Computed values

alpha-Ge3N4, silicon incorporated on the germanium sublattice (Si_Ge) (site 2 of 2), 1 of 12 replaced by LDA (remark: doubtful: it includes the strain energy of another functional's geometry) → substitution energy -2.56 eV
tetragonal PtCuAl4 (space group #97), indium incorporated on the aluminum sublattice (In_Al), 1 of 16 replaced by r2SCAN → density of states within about 0.4 eV of the Fermi level 0.334 states/eV per atom
Ti5Ge3 (space group P63/mcm), neutral Ti vacancy (8-fold site), 32-atom cell, Ti-rich by optB88-vdW (remark: doubtful: it includes the strain energy of another functional's geometry) → formation energy 1.98 eV
triclinic Mg10ZnCdO12 (space group #2) by rSCAN (remark: doubtful: it includes the strain energy of another functional's geometry) → formation energy -2.74 eV per atom
cubic MnCo3 (space group #221) by PET-OMat-S (machine-learned potential) → elastic Debye temperature 585.8 K
CrB-type CaSi, (100) surface plane, thickness t = 6.7 Å by r2SCAN (remark: doubtful: it includes the strain energy of another functional's geometry) → surface energy 1.16 J/m²
trigonal SrCd2P2 (space group #164), (0001) surface plane, thickness t = 14.6 Å by WC → electron affinity 3.67 eV
monoclinic ordered In0.25Al0.75N (space group #8), (010) surface plane, thickness t = 4.8 Å by HSE06@PBE → calculated smallest direct gap 2.325 eV
Hg2SeTe (space group P3m1), (11-20) surface, 9.1 Å film by PBE → ionization potential 5.31 eV
double perovskite LiSr2ReO6 (space group #87), (100) surface plane, thickness t = 5.5 Å by PBEsol → ionization potential 5.10 eV
CoSi2, (110) slab, around 9 angstroms thick, outermost silicon swapped out for vanadium by optB88-vdW → density of states within about 0.2 eV of the Fermi level 0.762 states/eV per atom
tetragonal Ba2ZrSnO6 (space group #123), scandium incorporated on the barium sublattice (Sc_Ba), 1 of 6 replaced by PW91 → calculated widest gap near the Fermi level 1.681 eV, calculated gap between filled and empty levels 0.000 eV [expt.: undoped BaZr0.5Sn0.5O3 (alloy, Pm-3m): band gap = 4.2 eV (UV-vis diffuse reflectance at room temperature)]